DFT results

tetragonal Sn2Mn2Ca (space group I4/mmm, no. 139) by PBEsol+SOC => density of states N(E) averaged over approximately EF ± 0.2 eV 0.595 states/eV per atom, largest local magnetic moment (spin contribution) 3.272 μ_B, maximum on-site orbital magnetic moment (absolute value) 0.025 μ_B
rhombohedral SnPbNa2Cl6 (space group R3, no. 146) by TASK (remark: doubtful) => average electron effective mass 1.11 m_e
orthorhombic GaZn2Cu (space group Pmm2, no. 25) by DFT (PBEsol) => density of states N(E) averaged over approximately EF ± 0.2 eV 0.237 states/eV per atom, average electron speed at the Fermi level 9.685 10⁵ m/s, arithmetic mean of the Voigt and Reuss shear moduli 24.89 GPa, isotropic Young's modulus in the Voigt–Reuss–Hill (VRH) scheme 69.01 GPa, unscreened plasma energy averaged over polarisation directions 7.427 eV, direction-averaged ρλ 10.69 10⁻¹⁶ Ω m²
hexagonal InHf2N (space group P63/mmc, no. 194) by DFT (r2SCAN) => volume per atom 16.7 Å3/atom
trigonal KAsS2 (space group P-3m1, no. 164) by hybrid DFT (HSE06) => volume per atom 22.9 Å3/atom
In2Al3As3P2 (space group R3m) by DFT (r2SCAN) => low-frequency dielectric constant 11.2
Cu3Ti-type SnCu3 by r2SCAN+SOC => volume per atom 14.0 Å3/atom [expt.: volume = 14.05 Å³/atom (diffraction)]
cubic Sn2Pd (space group Fm-3m, no. 225) by DFT (r2SCAN) => highest zone-center phonon frequency of the computed cell 161.8 cm-1